Calculated properties

With DD-r²SCANH with spin-orbit coupling, we obtain for CsCuSe (space group Cmcm) a calculated band gap of 3.5 eV.

With DFT (PBE), we obtain for Li2CrCl4 (space group C2/m) a largest atomic moment of 3.34 μB, a magnetisation of 0.00 T and a lead of parallel spins over the best other order of -19 meV per magnetic atom.

With DFT (PBE), we obtain for UIrSi3 (space group I4mm) a magnetic moment of 0.0 μB/atom. Experimentally, UIrSi3 (I4mm) has a saturation moment per atom of 0.132 μB (single crystal, in a saturating field, along c, 2 K, magnetisation).

With r2SCAN meta-GGA, we obtain for VCrNi4Be2 (space group P4/mmm) a bulk modulus of 185 GPa.

Calculations on Ta3Ir2Si3 (space group Cmcm) with DFT (PBE) yield a volume of 15 Å³/atom.

Calculations on Mn2FeCl6 (space group P42/mnm) (transition: Néel) with r²SCAN+U+rVV10 fit to orders yield a mean-field Néel temperature by the fit to orders of 142 K, a Curie-Weiss temperature by the fit to orders of -142 K, a magnon bandwidth by the fit to orders of 19 meV and a magnon speed by the fit to orders of 6.6 km/s.

Calculations on CsFeF3 (space group Cmmm) with r²SCAN+U yield a volume of 16 Å³/atom. Experimentally, CsFeF3 (P63/mmc) has a volume of 16.31 Å³/atom (diffraction).

Calculations on Li4SrCa5 (space group R-3m) with PBE+D3 yield a magnetic moment of 0.0 μB/atom.

With r2SCAN meta-GGA, we obtain for double perovskite barium indium niobate a formation energy of -2.9 eV/atom.

Calculations on KSrI3 (space group Cmcm) with DD-RSH-CAM with spin-orbit coupling yield a calculated band gap of 5.8 eV.

With r2SCAN meta-GGA, we obtain for Hf4NiIr3 (space group Amm2) a density of 16.09 g/cm³, an energy above competing phases of 20 meV/atom, a cohesive energy of 7.33 eV/atom and a states at Fermi level of 0.32 per eV per atom.

With r2SCAN meta-GGA, we obtain for NaPrTc2O6 (space group R32) a largest altermagnetic splitting of 0.11 eV, a mean altermagnetic splitting of 0.024 eV and a lead of the best altermagnetic order over the best other of 78.3 meV per magnetic atom.

With r²SCAN0, we obtain for double perovskite cesium sodium lanthanum chloride a calculated least direct gap of 7.62 eV, a density of 3.20 g/cm³ and an energy above competing phases of 14 meV/atom. As measured, Cs2NaLaCl6 (elpasolite, Fm-3m) has a density of 3.26 g/cm³ (single crystal, Ce-doped).

Calculations on Ca2BiInO6 (space group R-3) with r²SCANh yield a volume of 13 Å³/atom.

Calculations on PrRe4Si2 (space group Cmmm) with DFT (PBE) yield a bulk modulus of 169 GPa.

Calculations on MnTe (manganese(II) telluride) (space group P4/nmm) (transition: Néel) with PBE force theorem, Monte Carlo yield a Néel temperature by the force theorem of 303 K. In the lab, MnTe (phase not stated) shows a Néel temperature of 307 K (hexagonal layers of Mn ions).

Calculations on ZnMnFe4O8 (space group F-43m) with DFT (r²SCAN) yield a band gap of the r2SCAN run from which G0W0 starts of 0.46 eV.

With DFT (PBE), we obtain for Cs2NaAsO4 (space group P21/m) a density of 4.37 g/cm³, an energy above competing phases of -11 meV/atom and a cohesive energy of 3.94 eV/atom.

Calculations on MnRh2Se4 (space group Fd-3m) with r2SCAN meta-GGA yield a formation energy of -0.6 eV/atom.

With r²SCAN+rVV10, we obtain for Be5CP2 (space group I-4m2) a volume of 11 Å³/atom.

Calculations on NaMgI3 (space group R-3) with diffusion Monte Carlo on cohesion (with LDA's fixed nodes) yield a cohesive energy by diffusion Monte Carlo of 2.69 eV per atom.

Calculations on Cs2O (caesium oxide) (space group R-3m) with vdW-DF3-opt2 yield a calculated excess of a free layer's least direct gap over its band gap of 0.40 eV, a depth of a free layer's highest filled level below the vacuum's of 2.24 eV, a step in the vacuum level across a free layer of 0.00 eV, a calculated excess of a free layer's band gap over the crystal's of -0.44 eV and a net moment of a free layer of 0 μB per nm².

Calculations on V4ReGaC4 (space group P-6m2) with r2SCAN meta-GGA yield a shear modulus of 192 GPa and a Young's modulus of 462 GPa.

Calculations on CuScCl4 (space group Cmcm) with r2SCAN meta-GGA yield a formation energy of -1.8 eV/atom.